Formula	Symmetry	Case	Method	Volume per atom [Å3/atom]	experiment
In₂AuPt₅	No. 139	-	r2SCAN+SOC	16.4	-
SrSi2-type BaSi₂	-	-	SG4	24.4	BaSi2 (P-3m1): volume 25.20 Å³/atom (diffraction)
Sn₂HfS₃Se₃	No. 156	-	PET-OMAD-S+D3(BJ) (machine-learned potential)	22.2	-
AuRbTe	No. 194	-	DFT (r2SCAN)	33.9	volume 32.81 Å³/atom (diffraction)
PdNb₃	No. 65	-	SevenNet-l3i5 (machine-learned potential)	17.5	-
ZnAgYCa	No. 216	-	DFT (PBEsol)	22.9	-
ZrNbWPd	Immm	+2% uniaxial strain along [010]	HSEsol	16.9	-
CdAgNaGeSe₄	No. 82	uniaxial [100] strain of -0.5%	DFT (r2SCAN)	27.4	-
Sn₂S₃Se	No. 46	-2% isotropic strain within the (001) plane	DFT (r2SCAN)	23.8	-
Al₃GaBAs₅	No. 160	+1.5% isotropic strain within the (0001) plane	DFT (PBEsol)	21.5	-
YLa₂Al	No. 123	-	DFT (PBEsol)	29.0	-
Al₄BAs₃Sb₂	No. 160	at 1 GPa	PET-OMat-S (machine-learned potential)	23.9	-
Co₂GaSc	No. 139	-	HISS	12.7	-
V₈WMo	No. 2	-	HSE12s	13.5	-
Al₅PAs₂Sb₂	No. 160	-	DFT (PBEsol)	24.7	-
Sn₂Cd₂MgSe₅	No. 160	-	DFT (r2SCAN)	24.2	-
Ni₂Ti	No. 63	uniaxial [010] strain of +1%	SevenNet-0 (machine-learned potential)	12.3	-
Ba₂SiO₄	No. 70	-	rigid-ion Morse (force field)	17.8	Ba2SiO4 (Pnma): volume 15.84 Å³/atom (diffraction)
SnGeO2	P4/nmm	+2% uniaxial strain along [100]	rev-vdW-DF2	17.0	-
LaZn2HgSi	Fmm2	-	hybrid DFT (HSE06)	20.6	-
SrBa₂S₃	No. 71	-	r2SCAN+rVV10	30.8	-
K3P	P63/mmc	-	PET-OMat-S (machine-learned potential)	36.3	-
AlGa₃As₂Sb₂	No. 156	-2% isotropic strain within the (112̄0) plane	PET-MAD-S 1.6 (machine-learned potential)	25.1	-
CuRuZrMg	No. 99	-	PET-OMat-S (machine-learned potential)	16.8	-
GaNb₂C MAX phase	No. 194	+0.75% isotropic strain within the (0001) plane	MACE-MPA-0 (machine-learned potential)	14.9	-
Zn3PdAg	C2/c	-	DFT (r2SCAN)	14.7	-
Cu₃PS₄	No. 31	+1.6% isotropic strain within the (001) plane	DFT (r2SCAN)	17.5	unstrained Cu3PS4 (Pmn21): volume 17.52 Å³/atom (diffraction)
PdK₂O₂	No. 36	-	SevenNet-0 (machine-learned potential)	17.4	-
Ta₃As	No. 223	-	DFT (r2SCAN)	16.9	Ta3As (C2/c): volume 17.00 Å³/atom (diffraction)
Sn₂Ge₂STe₃	No. 160	-1.5% isotropic strain within the (0001) plane	DFT (LDA)	25.8	-
Cu₂AgMo	No. 25	-	r2SCAN+SOC	14.1	-
Ti₃ZrSi₄	No. 6	-	HSEsol	15.0	-